DFT results

| Formula | Symmetry | Method | Result | experiment |
|---|---|---|---|---|
| double perovskite Lu2CoMnO6 | - | r2SCAN+U | largest atomic moment 2.72 μB; magnetisation 0.66 T; lead of parallel spins over the best other order 6 meV per magnetic atom | saturation moment per atom = 0.6 μB (monoclinic double perovskite, ceramic, in a saturating field, 0.5 K, pulsed-field extraction magnetometry) |
| ScTi2N3 | Immm | DFT-PBEsol | shear modulus 191 GPa; Young's modulus 465 GPa | - |